Experiment gives NiWO4 (P2/c) an ordered moment of 2.25 μB (single crystal, for Ni, single-crystal neutron diffraction). NiWO4 in P2/c was studied in GGA-PBE, where its largest local magnetic moment (spin contribution) equals 1.551 μB. monoclinic SrCa3Mn4O12 in Pm, no. 6 was studied in PBE+U, where its largest local magnetic moment (spin contribution) equals 3.190 μB. hexagonal CaNi9Ag2 in P6_3/mmc, no. 194 was studied in GGA-PBE, where its largest local magnetic moment (spin contribution) equals 0.520 μB. Within GGA-PBE, rhombohedral FeCd15Al4 in R3, no. 146 is found to have a largest local magnetic moment (spin contribution) of 1.820 μB. cubic V2Fe21P6 in Fm-3m, no. 225 was studied in GGA-PBE, where its largest local magnetic moment (spin contribution) equals 2.950 μB. Within r2SCAN meta-GGA, tetragonal VFeF6 in P4_2/mcm, no. 132 is found to have a largest local magnetic moment (spin contribution) of 4.220 μB. Within DFT-LDA, trigonal TiReS3Se in P3m1, no. 156 (-1% (0001) biaxial strain) is found to have a largest local magnetic moment (spin contribution) of 0.004 μB. Within HSE03, orthorhombic CuAlSn2O6 in Pmm2, no. 25 is found to have a largest local magnetic moment (spin contribution) of 0.058 μB. As measured, Ba2LaRuO6 (P-1) at ambient pressure has an ordered moment of 1.96 μB (powder, for Ru, neutron diffraction). Within RPBE, Ba2LaRuO6 in P-1 (at 5 GPa) is found to have a largest local magnetic moment (spin contribution) of 1.929 μB. orthorhombic V2Cu2Al3Ge5 in Cmcm, no. 63 was studied in GGA-PBE, where its largest local magnetic moment (spin contribution) equals 0.000 μB. hexagonal Gd2O3 in P-3m1, no. 164 was studied in LDA (VWN), where its largest local magnetic moment (spin contribution) equals 6.899 μB. hexagonal LuEu2Ni7C2 in P6_3/mmc, no. 194 was studied in PBE+U, where its largest local magnetic moment (spin contribution) equals 6.740 μB. hexagonal V4CP2 in P-62m, no. 189 was studied in GGA-PBE, where its largest local magnetic moment (spin contribution) equals 0.000 μB. tetragonal MnPdGe4 in I4/mcm, no. 140 was studied in GGA-PBE, where its largest local magnetic moment (spin contribution) equals 2.860 μB. Within PBE+U, 1T-Li2MnO2 (+1% uniaxial deformation along [0001]) is found to have a largest local magnetic moment (spin contribution) of 4.539 μB. Within rev-vdW-DF2, Cr2PCl in R3m is found to have a largest local magnetic moment (spin contribution) of 4.047 μB. In the lab, CrN (phase not stated) at ambient pressure shows an ordered moment of 2.36 μB (for Cr, 4.2 K, low-temperature distorted phase, neutron diffraction). tetragonal CrN in I4/mmm, no. 139 (under an applied pressure of 10 GPa) was studied in r2SCAN meta-GGA, where its largest local magnetic moment (spin contribution) equals 2.501 μB. rhombohedral PbFe2SnO6 in R3, no. 146 was studied in mBJ, where its largest local magnetic moment (spin contribution) equals 4.049 μB. orthorhombic SrCrB3O7 in Cmme, no. 67 was studied in PBE+U, where its largest local magnetic moment (spin contribution) equals 2.950 μB. Within HSE06 hybrid DFT, monoclinic ZrVSe4 in Pc, no. 7 (-3.6% (001) biaxial strain) is found to have a largest local magnetic moment (spin contribution) of 1.592 μB. Within GGA-PBEsol, tetragonal CaNdV2O5 in P4/mmm, no. 123 is found to have a largest local magnetic moment (spin contribution) of 2.978 μB. Within PBE0, cubic CaPbCrNbO6 in F-43m, no. 216 (with the lattice vectors of SrPbCrNbO6) is found to have a largest local magnetic moment (spin contribution) of 2.807 μB. When SrCrO3 (tetragonal perovskite, P4/mmm) is measured, the ordered moment is 0.8 μB (for Cr, minority tetragonal phase). cubic perovskite SrCrO3 in Pm-3m, no. 221 was studied in WC, where its largest local magnetic moment (spin contribution) equals 1.528 μB. Pb2TiRuO6 in P4/mmm was studied in HSE06 hybrid DFT (remark: doubtful), where its largest local magnetic moment (spin contribution) equals 1.111 μB. Within GGA-PBE, VRe2As6 in P2/m is found to have a largest local magnetic moment (spin contribution) of 1.020 μB. In the lab, CdCr2S4 (normal cubic spinel, Fd-3m) shows an ordered moment of 3 μB (single crystal, for Cr, 2 K, SQUID magnetometry). spinel CdCr2S4 (FM ordering) was studied in HSE06 hybrid DFT, where its largest local magnetic moment (spin contribution) equals 2.877 μB. Within GGA-PBEsol, rhombohedral BaNiSe2 in R-3m, no. 166 (+1% (0001) biaxial strain) is found to have a largest local magnetic moment (spin contribution) of 1.114 μB, a strain energy E_s of 1.229 meV per atom and a mean in-plane stress σ_∥ (positive = tensile) of 0.870 GPa. Measurements on unstrained MnPd (CuAuI type, P4/mmm) find an ordered moment of 4.4 μB (for Mn, 298 K, neutron diffraction). CsCl-type MnPd (+1% (001) biaxial strain) was studied in SCAN (remark: doubtful: the cells may differ in a second way, such as a distortion that only some of them made, so their differences needn't come from the stated change), where its largest local magnetic moment (spin contribution) equals 4.102 μB. Within PBE+U, orthorhombic EuAuAs2 in Cmce, no. 64 is found to have a largest local magnetic moment (spin contribution) of 6.680 μB. When unstrained NaMnO2 (P-1) is measured, the ordered moment is 2.92 μB (for Mn, neutron powder diffraction). triclinic NaMnO2 in P-1, no. 2 (+1% strain along the [001] axis, no transverse cell relaxation) was studied in r2SCAN meta-GGA, where its largest local magnetic moment (spin contribution) equals 3.224 μB. hexagonal Cu2NiSe3 in P-6m2, no. 187 was studied in HSE06 hybrid DFT, where its largest local magnetic moment (spin contribution) equals 1.397 μB. A sheet of GeMoTe3 was studied in GGA-PBEsol (remark: not the ground state; doubtful), where its largest local magnetic moment (spin contribution) equals 1.882 μB.